With PET-MAD-S 1.6 (machine-learned potential), we obtain for Ag5FCl4 in I4/mmm an elastic constant C11 of 50.65 GPa, an elastic constant C12 of 35.41 GPa, an elastic constant C13 of 38.99 GPa, an elastic constant C33 of 72.80 GPa and an elastic constant C44 of -1.78 GPa.
With rigid-ion Morse (force field), we obtain for MgO in Fm-3m (+3% biaxial strain in the (111) plane) a volume of 9.9 Å³ per atom. Experimentally, unstrained MgO (Fm-3m) has a volume of 9.34 Å³/atom (diffraction).
With RPBE, we obtain for TaVC2 in P-6m2 a volume of 10.3 Å³ per atom.
Calculations on PdSi in P2_13 with DFT (PBEsol) yield a Poisson's ratio (Hill average) of 0.421, a longitudinal speed of sound in a polycrystal of 5.151 km/s, a transverse speed of sound in a polycrystal of 1.904 km/s and an elastic Debye temperature of 266.9 K.
With DFT (PBEsol), we obtain for VAg3 in Pm-3m (uniaxial strain ε = -1% along [111]) a net moment of 0.88 μB per atom.
Calculations on Mn2Cu3Ni3 in P-4m2 with MACE-MPA-0 (machine-learned potential) yield a volume of 12.1 Å³ per atom.
Calculations on stannite Cu2CdSnSe4 in I-42m with SevenNet-0 (machine-learned potential) yield a volume of 25.4 Å³ per atom. When it is measured, the volume is 24.26 Å³/atom (diffraction).
Calculations on Bi2RuFeO6 in R3 (+0.8% isotropic strain within the (0001) plane) with DFT (PBE) yield a volume of 12.9 Å³ per atom.
With DFT (PBE), we obtain for Cr3Co3Ge2 in P-6m2 an energy of formation of 0.00 eV per atom.
Calculations on a sheet of GaS (on the lattice of GaSe) with PW91 (remark: doubtful) yield a hole mass (harmonic mean over directions) of 1.868 m_e.
Calculations on GePtS2Se2 in P3m1 (+3% isotropic strain within the (0001) plane) with optB88-vdW (remark: doubtful: the average over energy may be far from the value at the Fermi level itself, and can even change the other way) yield a density of states within about 0.4 eV of the Fermi level of 0.207 states/eV per atom.
With DFT (PBE), we obtain for YScAlN3 in Imm2 (external pressure of 4 GPa) a calculated band gap of 0.53 eV.
With DFT (PBEsol), we obtain for MnFe2Pd3Ni6 in Pm (uniaxial strain ε = +0.75% along [001]) a volume of 11.9 Å³ per atom.
With DFT (PBEsol), we obtain for MgLuIn3Tl3 in P-4m2 a density of states within about 0.2 eV of the Fermi level of 0.509 states/eV per atom.
Calculations on Ti2CO2 in I-4m2 with MACE-MPA-0 (machine-learned potential) yield a volume of 15.5 Å³ per atom.
Calculations on beta-MnO2 in P42/mnm with DFT-LDA yield a density of states within about 0.2 eV of the Fermi level of 0.369 states/eV per atom and a largest spin moment on one atom of 2.126 μB. When MnO2 (P42/mnm) is measured, the ordered moment is 2.34 μB (for Mn).
With PET-OMat-S (machine-learned potential), we obtain for B2 ErZn in Pm-3m (-2% uniaxial strain along [110]) an energy relative to the unstrained cell of 2.456 meV/atom and a uniaxial stress, positive in tension of -1.759 GPa.
With PBE+D3(BJ), we obtain for VCl2 in C2/m (-2% isotropic strain within the (001) plane) a volume of 19.7 Å³ per atom.
Calculations on SnZnS2 in P4/mmm with PET-OMAD-S (machine-learned potential) yield a volume of 18.2 Å³ per atom.
Calculations on NaAgSe in P4/nmm (+1.5% isotropic strain within the (001) plane) with HSE06 hybrid DFT yield a calculated band gap of 1.05 eV.
Calculations on Ti2Hf3Nb2C7 in Imm2 (-0.75% biaxial strain in the (001) plane) with MACE-MPA-0 (machine-learned potential) yield a volume of 11.5 Å³ per atom.
With GW (G0W0@PBE), we obtain for WMoSe2Te2 in P3m1 (-2.4% uniaxial strain along [1-100]) (remark: doubtful) a calculated smallest direct gap of 1.788 eV.
Calculations on ordered Sc0.6Al0.4N in Immm with DFT (PBEsol) yield a calculated band gap of 0.42 eV.
Calculations on MgTiO3 in P4mm (at 15 GPa) with PBE+U yield a volume of 11.1 Å³ per atom. When MgTiO3 (R-3) at ambient pressure is measured, the volume is 10.26 Å³/atom (diffraction).